chalcopyrite GaAgSe2, at p = 2 GPa | WC | cell volume per atom: 24.0 Å^3/atom [observed: GaAgSe2 (I-42d) at ambient pressure: volume = 24.26 Å³/atom (diffraction)]
AlInO3 (R3c) | MACE-MPA-0 (machine-learned potential) | cell volume per atom: 10.6 Å^3/atom
La6CuPdAl6Si4 (P-62m) | PET-MAD-S 1.6 (machine-learned potential) | cell volume per atom: 22.3 Å^3/atom
InPd2Ce (Fm-3m) | optPBE-vdW | cell volume per atom: 21.0 Å^3/atom [observed: InPd2Ce (P63/mmc): volume = 21.32 Å³/atom (diffraction)]
FeSbTe (P21/c) | PET-OMAD-S (machine-learned potential) | cell volume per atom: 19.9 Å^3/atom
AlB2 (P6/mmm), +1% uniaxial strain parallel to [11-20] | r²SCAN | cell volume per atom: 8.5 Å^3/atom
Hf4ZrS6Se4 (P3m1) | r2SCAN+D3(BJ) | cell volume per atom: 23.4 Å^3/atom
Fe11Si (Cmmm), NM calculation | GGA-PBEsol | cell volume per atom: 10.0 Å^3/atom
CuCoRhTa (F-43m) | MACE-MPA-0 (machine-learned potential) | cell volume per atom: 13.7 Å^3/atom
Ga4Pd2CaSrSi2 (C2) | HSEsol | cell volume per atom: 18.3 Å^3/atom
Pt9FeMo2 (P4/mmm) | HSE | cell volume per atom: 15.1 Å^3/atom
Ta2GeSeTe (P3m1) | r2SCAN+rVV10 | cell volume per atom: 22.4 Å^3/atom
Cd2Pb3Se5 (R-3m) | GGA-PBEsol | cell volume per atom: 25.9 Å^3/atom
Pd3Sb (Pm-3m) | GGA-PBEsol | cell volume per atom: 15.9 Å^3/atom
AuLaGe (P63/mmc) | GGA-PBEsol | cell volume per atom: 23.1 Å^3/atom [observed: AuLaGe (P63mc): volume = 23.45 Å³/atom (diffraction)]
Pt2Ga5 (R-3m) | r²SCAN | cell volume per atom: 17.8 Å^3/atom